Computed values

monoclinic titanium tetrabromide
functional: r²SCAN+rVV10
volume per atom: 34.0 A^3/atom
measured: TiBr4 (Pa-3): volume 35.67 Å³/atom (diffraction)

LaPaN<sub>2</sub>Se (space group I4mm)
functional: HSE
computed E<sub>g</sub>^dir: 2.54 eV
computed energy gap including spin-orbit interaction: 2.37 eV
computed spin-orbit-corrected direct band-gap energy: 2.37 eV

Y<sub>2</sub>Cu<sub>2</sub>Ge<sub>3</sub> (space group Cmcm)
functional: r²SCAN
ρλ figure of merit along the worst transport axis: 72.5 ×10⁻¹⁶ Ω m²

NaIn<sub>2</sub>F<sub>7</sub> (space group Cmmm)
functional: r²SCAN shifted to the HSE06 gap
optical absorption edge at 1 μm⁻¹ (direct transitions only): 6.54 eV
computed onset–gap separation (E<sub>onset</sub> − E<sub>gap</sub>): 0.50 eV
optical absorption edge at 10 μm⁻¹ (direct transitions only): 7.49 eV
linear absorption coefficient (direct transitions, 589 nm): 0.00 per μm
limiting efficiency of a 0.5-micrometre-thick solar cell based on the direct absorption spectrum: 0.0 %

AgGa<sub>5</sub>Al<sub>4</sub> (space group C2/m)
functional: r²SCAN
ρλ figure of merit along the worst transport axis: 17.1 ×10⁻¹⁶ Ω m²

Ti2NbB6 (space group P6/mmm)
functional: r²SCAN
bulk modulus K: 274 GPa

SrLa<sub>2</sub>In<sub>2</sub> (space group P4/mbm)
functional: r²SCAN
shear modulus of elasticity: 18.4 GPa
E: 47.8 GPa
Poisson's ratio: 0.30
density: 5.59 g/cm3
bulk modulus: 39.7 GPa
universal elastic anisotropy index: 2.6

SmRh2Ge2 (space group I4/mmm)
functional: r²SCAN
remark: metallic, and in good metals electrons carry most of the heat
B/G: 1.92
longitudinal speed of sound: 5.04 km/s
shear-wave speed c<sub>s</sub>: 2.80 km/s
v<sub>m</sub>: 3.12 km/s
Debye temperature T<sub>D</sub>: 356 K
amorphous limit of the lattice thermal conductivity: 0.87 W/m·K